formula & symmetry & system & functional & cell volume per atom [Å³ per atom] & measured \\
\hline
InSi₂VO₈ & I-4m2 & - & PET-MAD-S 1.6 (machine-learned potential) & 10.1 & - \\
PbCuTiO₄ & I4mm & - & SevenNet-0 (machine-learned potential) & 13.3 & - \\
In3AlNSb3 & Pmm2 & -0.5% biaxial strain in the (001) plane & PET-OMat-S (machine-learned potential) & 28.6 & - \\
Cs₂AgAsBr₆ & P4/mmm & - & PET-MAD-S 1.6 (machine-learned potential) & 33.1 & - \\
quartz (SiO₂) & P3₂21 & under biaxial strain of +2.4% in the (0001) plane & PBE & 14.0 & unstrained SiO2 (P3221): volume 12.56 Å³/atom (diffraction) \\
Co₄TiZrSi₄ & C2/m & - & PET-OMat-S (machine-learned potential) & 13.2 & - \\
NaTiSSe & Pmm2 & under biaxial strain of +1% in the (001) plane & LDA & 24.9 & - \\
Sn & Imma & - & r2SCAN & 27.6 & Sn (I41/amd): volume 27.06 Å³/atom (298 K, diffraction) \\